{"compound": "tetragonal LaSn₂Zn", "space_group": "P4/nmm", "method": "SevenNet-0 (machine-learned potential)", "ΔEf [eV per atom]": -0.56}
{"compound": "monoclinic Nb₂O₆Pb", "space_group": "C2/m", "method": "PET-MAD-S 1.6 (machine-learned potential)", "average volume per atom [Å3/atom]": 14.9, "expt.": "Nb2O6Pb (R3m): volume 13.62 Å³/atom (diffraction)"}